DFT results

According to r²SCANh, h-holmium manganite (remark: 4f moments left out) has a net magnetic moment of 0.27 μB per atom.
Measurements on CsBi2 (Fd-3m) find a Debye temperature of 123 K (single crystal, calorimetric, low-temperature specific heat). At the hybrid DFT (HSE06) level, Laves phase CsBi2 in Fd-3m shows a Debye temperature of 116 K.
When ThO2 (Fm-3m) is measured, the band gap is 5.4 eV (fluorite (cubic), single crystal, spectroscopic ellipsometry). According to revTPSS, fluorite thoria has a calculated band gap of 4.53 eV.
In the lab, Bi2O5Sr2 (Pnma) shows a = 14.293, b = 6.172, c = 7.651 Å (XRD, on the paper's own axes). At the hybrid DFT (HSE06) level, orthorhombic Bi$_{2}$O$_{5}$Sr$_{2}$ in Pnma, No. 62 shows a lattice constant a of 14.607 Å, a lattice constant b of 6.158 Å and a lattice constant c of 7.670 Å.
Experiment gives MgO (Fm-3m) a highest zone-centre phonon of 396.5 cm⁻¹ (rocksalt, single crystal, 295 K, infrared reflectance). According to r²SCANh, MgO in Fm-3m (remark: without LO-TO splitting) has a highest zone-center phonon frequency of 405 cm⁻¹.
At the AM05 level, monoclinic potassium lead chloride in P2$_{1}$/c, No. 14 (remark: it relaxed far from the starting structure; without LO-TO splitting) shows a highest zone-center phonon frequency of 208 cm⁻¹.
In experiments on UB2 (P6/mmm), the volume is 11.28 Å³/atom (diffraction). At the vdW-DF2 level, AlB2-type uranium diboride shows a volume of 12.0 Å³ per atom.
When Os (P63/mmc) is measured, the shear modulus is 275.2 GPa (single crystal, Hill average of measured single-crystal constants), the Young's modulus is 620 GPa (hexagonal, 298 K), the Poisson's ratio is 0.25 (hcp, 298 K, annealed), the C11 is 749.5 GPa (single crystal, 300 K), the C12 is 229.9 GPa (single crystal, 300 K) and the C13 is 217.8 GPa (single crystal, 300 K). According to vdW-DF-cx, Os in P63/mmc has an isotropic shear modulus of 278 GPa, an isotropic Young's modulus of 686 GPa, an isotropic Poisson's ratio of 0.234, an elastic constant C11 of 784 GPa, an elastic constant C12 of 240 GPa and an elastic constant C13 of 235 GPa.
In the lab, CdCr2S4 (Fd-3m) shows an optical gap of 1.6 eV (spinel, 300 K, approximate). According to r²SCANh, cadmium chromium sulfide thiospinel (using the r²SCAN-relaxed structure) has a calculated band gap of 2.02 eV.
Experiment gives TiNiSn (F-43m) a Debye temperature of 417 K (calorimetric, low-temperature specific heat). At the DFT (LDA) level, half-Heusler titanium nickel tin shows a longitudinal speed of sound of 5.77 km/s, a transverse speed of sound of 3.20 km/s and a Debye temperature of 418 K.
Experimentally, CuI (F-43m) has a volume of 29.08 Å³/atom (diffraction). According to SCAN, γ-copper iodide has a volume of 27.0 Å³ per atom.
In the lab, OsSe2 (Pa-3) shows a volume of 17.52 Å³/atom (diffraction). According to SCAN, pyrite-type osmium diselenide has a volume of 17.4 Å³ per atom.
When Tl2Hg3Te4 (C2/c) is measured, the volume is 31.42 Å³/atom (293 K, diffraction). According to LAK, Tl2Hg3Te4 in C2/c has a volume of 38.6 Å³ per atom.
In experiments on EuS (Fm-3m), a = 5.968 Å (rocksalt, 298.15 K). At the hybrid DFT (HSE06) level, rock-salt europium(II) sulfide shows a lattice constant a of 5.974 Å.
At the HSE06+D3 level, α-silver gallium oxide in R$\bar{3}$m, No. 166 shows an elastic constant C33 of 480 GPa, an elastic constant C44 of 10.2 GPa and an elastic constant C66 of 88.2 GPa.
At the r²SCAN+rVV10 level, beta-cobalt aluminide shows a volume of 11.3 Å³ per atom.
At the hybrid DFT (HSE06) level, Mg3(BO3)2 in Pnnm shows an electronic permittivity of 2.70.
At the AM05 level, hexagonal La2O3 in P-3m1 shows an elastic constant C33 of 130 GPa, an elastic constant C44 of 61.4 GPa and an elastic constant C66 of 41.9 GPa.
When CaMgSi (Pnma) is measured, the volume is 22.93 Å³/atom (296 K, diffraction). At the HSE06+D3 level, orthorhombic calcium magnesium silicide in Pnma, No. 62 shows a volume of 21.5 Å³ per atom.
According to vdW-DF-cx, monoclinic neodymium orthophosphate in P2$_{1}$/c, No. 14 (remark: 4f levels left out) has a calculated band gap of 5.81 eV.
According to DFT-PBEsol, calciotantite (CaO$_{11}$Ta$_{4}$) has a formation energy of -3.02 eV per atom.
When Mg4O9Ta2 (P-3c1) is measured, a = 5.161, c = 14.043 Å. According to DFT-PBE, corundum-type Mg$_{4}$O$_{9}$Ta$_{2}$ has a lattice constant a of 5.207 Å and a lattice constant c of 14.174 Å.
Experimentally, B2Co3Lu (P6/mmm) has a Debye temperature of 476 K (calorimetric, specific heat). According to optB86b-vdW, hexagonal B$_{2}$Co$_{3}$Lu in P6/mmm, No. 191 has a longitudinal speed of sound of 6.39 km/s, a transverse speed of sound of 3.69 km/s and a Debye temperature of 556 K.
Experimentally, NdB4 (P4/mbm) has a volume of 10.56 Å³/atom (diffraction). At the revTPSS level, tetragonal neodymium tetraboride in P4/mbm, No. 127 shows a volume of 10.6 Å³ per atom.